formula	symmetry	case	functional	result	expt.
CuCo2Sn2	Pmma	Al substituting for Sn (6-fold site), 12.5% Al	DFT (PBEsol)	lattice constant a 5.147 Å; lattice constant b 4.026 Å; lattice constant c 7.040 Å; mean distance from the doped site to its 6 nearest neighbours 2.492 Å; change in volume per atom -1.876 %	-
mitrofanovite Pt3Te4	R-3m	Pd substituting for Pt (next to 6 Te), 16.7% Pd-doped	r²SCAN+D3(BJ)	lattice constant a 3.993 Å; lattice constant c 35.74 Å; mean distance from the doped site to its 6 nearest neighbours 2.688 Å; change in volume per atom -0.198 %	-
HfSiS	P4/nmm	-	r2SCAN meta-GGA	lattice constant a 3.518 Å; lattice constant c 8.026 Å	a = 3.52, c = 8 Å (tetragonal PbFCl type)
CuSnSb2	I-42d	-	r2SCAN meta-GGA	lattice constant a 6.191 Å; lattice constant c 12.32 Å; density 5.987 g/cm³; mean distance to the nearest neighbour 2.606 Å; shortest distance between two atoms 2.526 Å	-